First-principles data

| compound | symmetry | system | method | remark | result | expt. |
|---|---|---|---|---|---|---|
| pyrite FeS2 | Pa-3 | - | r2SCAN meta-GGA | - | shear modulus (Hill average) 144.7 GPa; Young's modulus (Hill average) 331.4 GPa; elastic constant C11 406.8 GPa; elastic constant C12 30.17 GPa; elastic constant C44 121.2 GPa | shear modulus = 125.7 GPa (pyrite, 298 K, isotropic average), Young's modulus = 299.9 GPa (pyrite), C11 = 381.8 GPa (single crystal, 300 K), C12 = 31 GPa (single crystal, 300 K), C44 = 105.4 GPa (pyrite, single crystal, approximate, bending and torsion) |
| GaB5N6 | No. 189 | -0.8% biaxial strain parallel to (11-20) | r2SCAN+D3(BJ) | doubtful | electron effective mass 0.70 electron masses | - |
| La2Lu2N3F3 | No. 6 | - | r2SCAN meta-GGA | - | formation energy -2.77 eV per atom | - |
| Zr5Sn3O | No. 193 | sheared by +6.75% between the [0001] and [1-100] axes | DFT-LDA | - | density of states within about 0.4 eV of the Fermi level 0.504 states/eV per atom; energy relative to the unstrained cell 20.23 meV/atom; shear stress 5.168 GPa | - |